r2SCAN gives Rb2CrF5 (space group P4/mmm) (+3% biaxial strain in the (001) plane) a total magnetic moment per atom of 0.00 Bohr magnetons per atom.
HSE06 predicts that Ga3PSb2 (space group P3m1, No. 156) has an average volume per atom of 26.0 Å³/atom.
r2SCAN gives Ba2C2Te (space group C2/m, No. 12) (remark: without LO-TO splitting) an ω_max(Γ) of 1889 1/cm.
LAK gives BaLaTe2 (space group P4/mmm) a density of electronic states g(E) within roughly 0.2 eV on either side of the Fermi level of 0.472 states/eV per atom and a Fermi velocity averaged over the Fermi surface of 5.762 10⁵ m/s.
HSE06 predicts that Ba2Cu2Cd2S5 (space group C2/m) has a calculated energy band gap of 2.16 eV. Experimentally, it has a band gap of 2.21 eV (UV-vis diffuse reflectance).
HSE06 gives In2AlP3 (space group P3m1) a calculated Eg (direct) of 2.054 eV.
HISS gives WMoRu2 (space group Pmmm) a density of electronic states g(E) within roughly 0.2 eV on either side of the Fermi level of 0.737 states/eV per atom and a Fermi velocity averaged over the Fermi surface of 6.474 10⁵ m/s.
HISS gives Fr2GeCl4 (space group I4/mmm) (remark: without LO-TO splitting) an ω_max(Γ) of 188 1/cm.
MS1 gives SrPdO3 (strontium palladium oxide) (space group P63mc, No. 186) an orientationally averaged effective hole mass (harmonic average) of 2.509 m_e.
PBEsol gives ZrIrCuIn intermetallic (space group F-43m, No. 216) a lowest optical phonon frequency at Γ (imaginary shown as negative) of 89.37 1/cm.
AM05 predicts that TiNbMoPt intermetallic (space group F-43m, No. 216) (keeping the TiNbMoCo lattice) has a density of electronic states g(E) within roughly 0.2 eV on either side of the Fermi level of 0.844 states/eV per atom and a Fermi velocity averaged over the Fermi surface of 3.693 10⁵ m/s.
PBEsol gives barium aluminum tantalate (space group Fm-3m, No. 225) (under uniaxial strain of +1% in the [001] direction) an average volume per atom of 12.6 Å³/atom.